| Compound | Symmetry | Case | Functional | Remark | Result | experimental value |
|---|---|---|---|---|---|---|
| W$_2$NiAl$_3$ | #166 | - | LDA | - | DOS near E$_F$ (about ±0.2 eV) 0.426 states/eV per atom | - |
| MnZrO$_3$ | #161 | +0.75% biaxial strain in the (0001) plane | LDA | - | maximum local spin moment 4.649 μB | - |
| PbCdF4 | P4/mmm | at 20 GPa | PBEsol | - | electron effective mass 0.41 m0 | - |
| KTlBr$_2$ | #166 | - | LDA | - | calculated minimum vertical band gap 2.855 eV | - |
| CaRuC | P4/nmm | - | LDA | - | DOS near E$_F$ (about ±0.2 eV) 0.421 states/eV per atom | - |
| Ir3Si4 | R-3m | - | MACE-MPA-0 (machine-learned potential) | - | volume 15.4 Å³/atom | - |
| Ba$_5$MgTe$_5$S | #8 | - | BEEF-vdW | - | hole effective mass m$_h$* harmonically averaged over directions 0.499 m0 | - |
| C$_{18}$H$_{12}$N$_2$Te$_2$ | #5 | - | rVV10 | - | hole effective mass m$_h$* harmonically averaged over directions 2.476 m0 | - |
| ZrTiO4 | P21 | - | PET-OMAD-S (machine-learned potential) | - | volume 10.2 Å³/atom | - |
| Ga$_2$Al$_3$BAs$_6$ | #8 | +2.4% biaxial strain in the (010) plane, other dimensions held | PBEsol | - | hole effective mass m$_h$* harmonically averaged over directions 0.122 m0; elastic strain energy 14.01 meV per atom; mean in-plane stress (negative in compression) 4.217 GPa | - |
| Al2Ti2O7 | C2/c | - | TM | - | calculated VBM–CBM gap 3.50 eV | - |
| InAl$_2$Ga$_2$N$_3$As$_2$ | #8 | - | OFR2 | - | DOS near E$_F$ (about ±0.2 eV) 0.044 states/eV per atom | - |
| PtAuO$_2$ | #10 | -3% uniaxial strain along [001] | PBEsol | - | volume 13.9 Å³/atom | - |
| Co$_6$PtPd | #8 | - | EAM (force field) | - | lowest zone-center optical phonon frequency (negative if imaginary) 64.07 cm^-1 | - |
| Pb$_3$Hg$_5$S$_8$ | #156 | - | r²SCAN | - | calculated minimum vertical band gap 0.371 eV | - |
| TiNiAl | #194 | on the lattice of TiPdAl | PET-OMat-S (machine-learned potential) | - | incompressibility 81 GPa | - |
| MgAg$_2$MnO$_4$ | #10 | - | MACE-MPA-0 (machine-learned potential) | without LO-TO splitting | ω$_{max}$(Γ) 544 cm^-1 | - |
| Cs$_2$CdPH | #11 | - | r²SCAN | - | volume 33.3 Å³/atom | - |
| Mo$_2$W$_2$S$_5$Te$_3$ | #156 | - | mBEEF | doubtful: it includes the strain energy of another functional's geometry | formation enthalpy -0.52 eV atom⁻¹ | - |
| CuInSnTeSe3 | P1 | +1.2% uniaxial strain along [010] | PBEsol | - | volume 27.2 Å³/atom | - |
| NiAs-type TiTe | #194 | at 1.5 GPa | r²SCAN+D3(BJ)-ATM | - | volume 20.6 Å³/atom | TiTe (P63/mmc) at ambient pressure: volume 20.34 Å³/atom (diffraction) |
| ordered AlSe$_{0.5}$S$_{0.5}$ | #10 | - | DD-RSH-CAM | - | calculated minimum vertical band gap 2.809 eV | - |
| Lu$_9$ZnGa$_2$ | #65 | - | PBEsol | - | θ$_D$ from elastic constants 218.3 K | - |
| BaPtGe | #198 | - | r²SCAN | - | formation enthalpy -1.03 eV atom⁻¹ | - |
| delafossite InAgO$_2$ | #166 | - | r²SCAN | doubtful | hole effective mass m$_h$* harmonically averaged over directions 1.196 m0 | - |
| ordered GeSe$_{0.5}$Te$_{0.5}$ | - | sheet | HSE06 | doubtful | ionisation energy 4.27 eV | - |
| Mn$_3$Al$_2$B$_2$ | #65 | spins ferromagnetic | r²SCAN | doubtful | volume 10.3 Å³/atom | - |
| RbOsBr$_6$ | #166 | at 1 GPa | PBEsol | doubtful: two programs disagree under PBEsol | total magnetic moment per atom 0.36 μB per atom | - |
| Sn$_3$Br$_4$I$_2$ | #164 | - | LDA | - | electron effective mass 0.50 m0 | - |
| Hf$_4$ZrRh | #123 | - | r²SCAN | - | spectral reflectance at 589 nm 50.01 %; refractive index at 589 nm 3.052; Im(ñ) at 589 nm 2.829; refractive index at 193 nm 1.482; Im(ñ) at 193 nm 2.166 | - |
| CuTePSe | R3m | on the lattice of CuTeAsSe | HSE06 | - | nearest-neighbor distance averaged over all atoms 2.469 angstrom; average P-site bond length (4 nearest neighbors) 2.568 angstrom | - |
| RuCuAl | Imma | - | PET-OMat-S (machine-learned potential) | - | formation enthalpy -0.11 eV atom⁻¹ | - |